a KCaClBr₂(100) slab in Cmcm (8.4 Å film) was studied in hybrid DFT (HSE06), where its calculated lowest direct bandgap equals 4.715 eV.
Within hybrid DFT (HSE06), a PbCdOCl₂(010) slab in P2₁/c (12.0 Å film) is found to have a calculated lowest direct bandgap of 4.564 eV.
Within HSE12, NaAlP2Se6 in C2 is found to have a calculated lowest direct bandgap of 3.394 eV.
A (110) slab of CaPtH₄ (calcium platinum hydride) in Immm (12.0 Å film) was studied in r2SCAN+rVV10+SOC, where its calculated lowest direct bandgap equals 2.261 eV.
Within sX-LDA, ZnGaAsS in R3m is found to have a calculated lowest direct bandgap of 1.538 eV.
Within HISS+SOC, the (010) surface of Pb3Sn2S2Te3 in Cm (6.5 Å film) is found to have a calculated lowest direct bandgap of 0.744 eV.
Within GW (G0W0 from r2SCAN), a freestanding sheet of CoI₃ (cobalt iodide) in R-3 (3 layers) is found to have a calculated lowest direct bandgap of 2.312 eV.
a TlHBr₂(100) slab in I4/mcm (11.0 Å film) was studied in TASK, where its calculated lowest direct bandgap equals 4.609 eV.
A (010) slab of CsPdBr₃ (cesium palladium bromide) in C2/m (16.1 Å film) was studied in DFT-PBEsol, where its calculated lowest direct bandgap equals 1.367 eV.
Within hybrid DFT (HSE06), a (11-20) slab of SrHfP₂ (strontium hafnium phosphide) in R3m (9.6 Å film) is found to have a calculated lowest direct bandgap of 0.402 eV.
A (001) slab of K₂MgH₄ (potassium magnesium hydride) in I4/mmm (20.1 Å film) was studied in HSEsol, where its calculated lowest direct bandgap equals 3.500 eV.
ordered Ba₀.₈Ca₀.₂Te in R-3m was studied in hybrid DFT (HSE06), where its calculated lowest direct bandgap equals 2.779 eV.
PtGeS in Pca2₁ was studied in N12-SX, where its calculated lowest direct bandgap equals 2.145 eV.
A sheet of Bi2SbGaTe6 in Pm (2 layers) was studied in DFT (LDA) (remark: doubtful: the gap is so narrow that the bands may be crossed or inverted), where its calculated lowest direct bandgap equals 0.328 eV.
Within MS-PBEl, a KInSbH(11-20) slab in R3m (11.3 Å film) is found to have a calculated lowest direct bandgap of 1.482 eV.
Within DFT (r2SCAN), a Cu₂HgSiS₂Se₂(110) slab in Fmm2 (5.6 Å film) is found to have a calculated lowest direct bandgap of 1.177 eV.
Within r2SCAN+D3(BJ)-ATM, the (001) surface of CdHfF6 in Fm-3m (8.4 Å film) is found to have a calculated lowest direct bandgap of 6.247 eV.
Within DFT (LDA), Na₂LiRhH₆ (sodium lithium rhodium hydride) in Fm-3m is found to have a calculated lowest direct bandgap of 2.928 eV.
A (010) slab of CsCl₂ (cesium chloride) in C2/m (9.4 Å film) was studied in HSE03, where its calculated lowest direct bandgap equals 2.728 eV.
Within hybrid DFT (HSE06), a (100) slab of NaMg₂AlSe₄ (sodium magnesium aluminum selenide) in I-42m (12.6 Å film) is found to have a calculated lowest direct bandgap of 2.559 eV.
Within HSE12s, Cd₂HgTe₃ (cadmium mercury telluride) in Cmc2₁ is found to have a calculated lowest direct bandgap of 1.084 eV.
Within DFT (r2SCAN), a BaYNO(100) slab in Pca2₁ (10.7 Å film) is found to have a calculated lowest direct bandgap of 1.454 eV.
Within hybrid DFT (HSE06), a (010) slab of ScO₂ (scandium oxide) in C2/m (6.7 Å film) is found to have a calculated lowest direct bandgap of 4.344 eV.
an ordered Si₀.₅Ge₀.₅O₂(010) slab in Cmmm (9.2 Å film) was studied in HSE06@PBE, where its calculated lowest direct bandgap equals 3.925 eV.
A sheet of Hf3S2SeTe3 in P31m (1 layer) was studied in TM (remark: doubtful: the gap is so narrow that the bands may be crossed or inverted), where its calculated lowest direct bandgap equals 0.763 eV.
The (101) surface of Ag2CdI4 in I-42m (17.0 Å film) was studied in hybrid DFT (HSE06), where its calculated lowest direct bandgap equals 3.180 eV.
Within sX-LDA, a freestanding sheet of RhGaSe₃ (rhodium gallium selenide) in P2₁/m (3 layers) is found to have a calculated lowest direct bandgap of 1.468 eV.
A (001) slab of foordite (SnNb₂O₆) (8.3 Å film) was studied in optPBE-vdW, where its calculated lowest direct bandgap equals 2.622 eV.
Within hybrid DFT (HSE06), a (010) slab of MgTe₂ (magnesium telluride) in Pnnm (7.0 Å film) is found to have a calculated lowest direct bandgap of 1.511 eV.
Within hybrid DFT (HSE06), In3Al2P4As in Imm2 is found to have a calculated lowest direct bandgap of 1.942 eV.
a SrBeAsH(11-20) slab in P3m1 (7.9 Å film) was studied in hybrid DFT (HSE06), where its calculated lowest direct bandgap equals 2.365 eV.
Within hybrid DFT (HSE06), a LaBS₃(100) slab in P2₁/m (10.0 Å film) is found to have a calculated lowest direct bandgap of 2.727 eV. Measurements on bulk LaBS3 (Pna21) find a band gap of 2.9 eV (powder, diffuse reflectance).